- Mg2YSbO6 (R3, #146): SevenNet-0 (machine-learned potential) bulk modulus K 142 GPa
- Sc3Se2S2 (C2/m): r²SCAN (remark: without LO-TO splitting) highest optical phonon frequency at Γ 316 1/cm
- TiPtSi (titanium platinum silicide) (F-43m, #216), under an applied pressure of 6 GPa: HSE theoretical minimum direct energy gap 2.703 eV
- hexagonal magnesium diboride: MACE-MPA-0 (machine-learned potential) volume 9.5 A^3/atom [experiment: volume 9.68 Å³/atom (diffraction)]
- CaCdV2O7 (calcium cadmium vanadium oxide) (C2, #5): r²SCAN bulk modulus K 87 GPa
- AlB2N3 (I-4m2), at 3 GPa: LAK theoretical minimum direct energy gap 4.627 eV
- LuRuIn5 intermetallic (P4/mmm, #123), at the lattice parameters of LaRuIn5: HSE density of states N(E) averaged over approximately EF ± 0.2 eV 0.309 states/eV per atom
- GaCd2NaSe3S (Cm, #8): GGA-PBEsol heat of formation -0.71 eV per atom
- CaLuSeS (R3m): HSE theoretical electronic band gap 0.00 eV
- KLaF4 (P4/mmm), on the lattice of RbLaF4: r²SCAN theoretical electronic band gap 7.04 eV
- BaAlSnH (barium aluminum tin hydride) (P3m1, #156): GGA-PBEsol softest optical mode frequency at q = 0 (negative if unstable) 101.5 1/cm
- Ta3Cu intermetallic (Cmmm, #65): PET-OMAD-S (machine-learned potential) bulk modulus K 177 GPa